periclase (magnesium oxide)
functional: GGA-PBEsol
Voigt-Reuss-Hill Poisson ratio ν_VRH: 0.187
longitudinal acoustic velocity (polycrystalline average): 9.578 km s⁻¹
transverse acoustic velocity vT in polycrystalline form: 5.945 km s⁻¹
θD from the mean sound velocity: 925.1 K
experiment: Poisson's ratio = 0.18 (295 K, Voigt-Reuss-Hill average of measured elastic constants), longitudinal speed of sound = 9.32 km/s (293 K), transverse speed of sound = 6.01 km/s (periclase, 298 K, isotropic average from elastic moduli), Debye temperature = 946 K (calorimetric, low-temperature limit)

rhombohedral Ru5Ir [R32, no. 155], uniaxial [11-20] strain of -2%
functional: MACE-MPA-0 (machine-learned potential)
volume per atom: 13.8 Å³ per atom